Simulation summary

1. SrAl2NbO6 (space group I-42m): PBEsol formation energy -2.73 eV atom⁻¹
2. VNb5Ta2N8 (space group No. 156): PET-MAD-S 1.6 (machine-learned potential) bulk modulus 226 GPa
3. Ga3B3N5As (space group No. 156), -1.6% biaxial strain parallel to (0001): PBE+D3(BJ) lattice strain perpendicular to the (0001) planes 0.107 %
4. In2AlScO6 (space group No. 146), +1.2% biaxial strain parallel to (10-10): PBEsol ΔE vs. the undeformed cell 2.664 meV per atom, average in-plane stress (tensile positive) 3.432 GPa
5. naquite (iron monosilicide), uniaxial strain ε = +2.4% along [001]: PBE (remark: without LO-TO splitting) highest phonon wavenumber at q = 0 (without LO–TO splitting) 462 cm-1 [expt.: unstrained FeSi (cubic B20, P213): highest zone-centre phonon = 454 cm⁻¹ (single crystal, 4 K, far-infrared reflectivity)]
6. Si2GeO6 (space group C2), +2.4% biaxial strain in the (001) plane: PBEsol a-axis length 8.864 Å, lattice parameter b 5.040 Å, c 5.473 Å, ρ 3.054 g/cm^3, nearest-neighbor distance averaged over all atoms 1.650 Å, minimum distance from Ge to its nearest neighbors 1.759 Å
7. NbTiSr2O6 (space group No. 87), uniaxial strain ε = +2% along [100]: PBEsol calculated energy band gap 0.00 eV
8. delta2-molybdenum mononitride: PBEsol mean density of states in a window of roughly ±0.2 eV centred on EF 0.456 states/eV per atom, mean magnitude of the group velocity on the Fermi surface 7.083 10⁵ m/s
9. Ga2TeSe (space group P-3m1), +3.6% biaxial strain in the (0001) plane: PBEsol+D3(BJ) volume per atom 27.4 Å^3/atom
10. Cs2PdF6 (space group Fm-3m), -2% uniaxial strain along [111]: PBEsol average electron effective mass 3.08 mₑ
11. Sc3In2GaSe6Te3, sheet: PBE (remark: doubtful: the gap is so narrow that the bands may be crossed or inverted) calculated direct gap Eg,dir 0.168 eV
12. Ca2O (space group No. 166): PBE+D3(BJ) mean density of states in a window of roughly ±0.2 eV centred on EF 0.388 states/eV per atom, mean magnitude of the group velocity on the Fermi surface 2.246 10⁵ m/s
13. B6N5Sb (space group P-6m2): r2SCAN+D3(BJ) calculated energy band gap 0.00 eV
14. GaB3N3As (space group Pmm2): r2SCAN+D3(BJ) formation energy -0.25 eV atom⁻¹
15. Ni5PtMn2 (space group No. 65): PW91 net spin moment 1.19 μB/atom
16. Zr2GeO6 (space group No. 71): PBE0@PBE calculated energy band gap 2.93 eV